1. CuNiHfSi₂ [No. 119]: HSE06 hybrid DFT (remark: without LO-TO splitting) maximum zone-center phonon frequency (no LO-TO splitting) 522 cm-1
2. ordered CaIn₀.₅Ga₀.₅P [No. 99], at 3 GPa: DFT (PBEsol) (remark: without LO-TO splitting) maximum zone-center phonon frequency (no LO-TO splitting) 366 cm-1
3. Ba3Ti2S7 [I4/mmm]: optB88-vdW cell volume per atom 24.6 Å³ per atom
4. ordered Mg₀.₇₅Cd₀.₂₅S₀.₂₅Te₀.₇₅ [No. 160]: rev-vdW-DF2 cell volume per atom 31.9 Å³ per atom
5. ZnMg₅Se₆ [No. 8]: r2SCAN meta-GGA hole effective mass (harmonic mean over directions) 0.552 m_0, highest zone-center phonon frequency of the computed cell 323.2 cm-1, MgSe–ZnSe mixing energy (R3m endmembers as reference) 8.395 meV per atom
6. MoLuN₃ [No. 63]: r2SCAN meta-GGA lowest optical-branch frequency at the BZ center (negative for an imaginary mode) 88.14 cm-1, directionally averaged lattice thermal conductivity κ_L at 300 K 12.80 W m-1 K-1, average κ_L at 300 K (isotopically pure) 12.94 W m-1 K-1
7. ordered Sc₀.₄In₀.₂Al₀.₄N [No. 107]: DFT (PBEsol) hole effective mass (harmonic mean over directions) 0.537 m_0, VRH shear modulus G 146.5 GPa, Young's modulus (Voigt–Reuss–Hill average) 356.0 GPa, single-crystal elastic constant C11 429.4 GPa, single-crystal elastic constant C12 64.54 GPa
8. BiBa₂KO₅ [No. 71], -3% biaxial strain in the (010) plane: HSE06 hybrid DFT calculated bandgap 3.19 eV
9. ordered Cd₀.₅Hg₀.₂₅Zn₀.₂₅Se [No. 156], on the lattice of Cd2HgZnS4: r2SCAN meta-GGA average nearest-neighbor distance 2.470 Å, mean Se-site bond distance (CN = 4) 2.503 Å
10. SrCaCl2 [R-3m]: HSE06 hybrid DFT enthalpy of formation -1.79 eV/atom
11. YCsTe₂ [No. 164]: PET-OMat-S (machine-learned potential) VRH shear modulus G 14.83 GPa, Young's modulus (Voigt–Reuss–Hill average) 37.34 GPa, single-crystal elastic constant C11 44.03 GPa, single-crystal elastic constant C12 14.55 GPa, single-crystal elastic constant C13 15.51 GPa, single-crystal elastic constant C33 54.80 GPa
12. antiperovskite Sr3NSb [Pm-3m]: PBEsol on HSE06 bands with spin–orbit coupling isotropically averaged electron mobility μ_e at 300 K 129.2 cm² V⁻¹ s⁻¹, electron mobility μ_n (avg. in strained plane, T = 300 K) 129.2 cm² V⁻¹ s⁻¹, electron drift mobility at 300 K, perpendicular to the strain plane 129.2 cm² V⁻¹ s⁻¹, orientation-averaged mobility of holes at 300 K 139.2 cm² V⁻¹ s⁻¹, mean in-plane hole mobility at 300 K (plane of strain) 139.2 cm² V⁻¹ s⁻¹, μ_h (300 K, perpendicular to the strained plane) 139.2 cm² V⁻¹ s⁻¹
13. δ-WN [No. 187]: RPA@r2SCAN (remark: doubtful: it includes the strain energy of another functional's geometry) enthalpy of formation -0.08 eV/atom [lab value: formation enthalpy -24.5 kJ/mol (δ, WC-type, 298 K)]
14. chalcopyrite BeGeAs₂: HSE06 hybrid DFT cell volume per atom 19.7 Å³ per atom
15. CsTlGeCl5Br [Imm2]: DFT-LDA lowest optical-branch frequency at the BZ center (negative for an imaginary mode) 21.81 cm-1
16. Cs2KNaOI2 [Immm]: r2SCAN+D3(BJ) (remark: doubtful: the cell and its end members may not have kept one structure) Cs₂K₂OI₂–Cs₂Na₂OI₂ mixing energy (I4/mmm endmembers as reference) -1.632 meV per atom
17. ordered Mg₀.₄Zn₀.₆Te [No. 139]: DFT (PBEsol) enthalpy of formation -0.40 eV/atom
18. ordered Zn₀.₅Cd₀.₅Br₂ [No. 17]: OFR2 (remark: doubtful: it includes the strain energy of another functional's geometry) enthalpy of formation -1.07 eV/atom
19. Cs2K2BeBi2 [R-3m]: r2SCAN+D3(BJ) enthalpy of formation -0.39 eV/atom
20. TaNbPt2Pd8 [C2/m]: DFT (PBEsol) incompressibility 225 GPa
21. Al₂In₃Ta₃ [No. 189]: HSE06 hybrid DFT (remark: without LO-TO splitting) maximum zone-center phonon frequency (no LO-TO splitting) 336 cm-1
22. PtV [No. 221]: PET-OMat-S (machine-learned potential) (remark: without LO-TO splitting) maximum zone-center phonon frequency (no LO-TO splitting) 119 cm-1
23. scheelite-type MoCaO₄: evGW@r2SCAN calculated bandgap 6.29 eV [lab value: band gap 4.76 eV (single crystal, optical absorption edge)]
24. AgCo₂La [No. 123]: WC magnetization M 0.34 μB per atom